Calculated properties

Q: What does PBEsol give for InBN2 (P3m1) (same cell size and shape as GaBN2)?
A: The lowest optical phonon at the zone centre (negative if imaginary) is 149.0 cm⁻¹, the mean electronic relative permittivity is 6.836 and the long-wavelength refractive index (mean over directions) is 2.615.

Task: estimate the PBEsol result for cubic Laves phase SrIr2.
Answer: volume 18.6 Å³ per atom

Task: estimate the PBE result for InGaNSb (Pmm2) (remark: doubtful: it includes the strain energy of another functional's geometry).
Answer: formation energy 0.16 eV per atom

Task: estimate the mBJ result for Sn2GeSe6 (C2/m).
Answer: calculated band gap 0.57 eV

Q: What does MACE-MPA-0 (machine-learned potential) give for NbZrSi2O8 (I-4m2)?
A: The volume is 11.1 Å³ per atom.

Q: What does PET-OMat-S (machine-learned potential) give for Li2TaOsO6 (lithium tantalum osmium oxide) (R3) (ε_biax = +2.4% in the (0001) plane)?
A: The energy relative to the unstrained cell is 7.603 meV/atom and the mean in-plane stress, positive in tension is 4.756 GPa.

Task: estimate the r²SCAN result for a sheet of MoTe2 (+4.5% uniaxial strain in its plane, at right angles to a shortest lattice vector).
Answer: electron affinity 4.16 eV

Task: estimate the TPSS result for SrHfO2 (strontium hafnium oxide) (R3m) (remark: doubtful).
Answer: hole mass (harmonic mean over directions) 1.481 m_e

Task: estimate the PBE result for Ba3BPO7 (P6_3mc) (uniaxial strain ∥ [0001]: +1.5%, transverse dimensions constant).
Answer: energy relative to the unstrained cell 1.206 meV/atom and uniaxial stress, positive in tension 1.513 GPa

Q: What does PBE0@PBE give for β-TaNO?
A: The calculated smallest direct gap is 4.195 eV.
Measurements on it find a smallest direct gap of 2.67 eV (powder, optical).

Q: What does PBEsol give for L12 Ag3Au (Pm-3m)?
A: The lattice constant a is 4.056 Å, the density is 12.96 g/cm³ and the mean distance to the nearest neighbour is 2.868 Å.

Task: estimate the PBEsol result for InGa2AlO6 (indium gallium aluminum oxide) (R3) (+1.5% uniaxial strain parallel to [1-100]).
Answer: calculated smallest direct gap 2.757 eV

Task: estimate the PBE+D3(BJ) result for hafnium tetrafluoride (P2/c).
Answer: volume 12.5 Å³ per atom
Experiment gives HfF4 (C2/c) a volume of 11.89 Å³/atom (diffraction).

Task: estimate the PET-OMat-S (machine-learned potential) result for Ta10Ge3Si3 (Fmm2) (+1% uniaxial strain parallel to [100]).
Answer: volume 16.5 Å³ per atom

Q: What does PBEsol give for Pb3Sn2S4Se (Cm) (remark: doubtful)?
A: The formation energy is -0.56 eV per atom.

Task: estimate the PBE0 result for TiPtSi (titanium platinum silicide) (F-43m).
Answer: calculated smallest direct gap 3.341 eV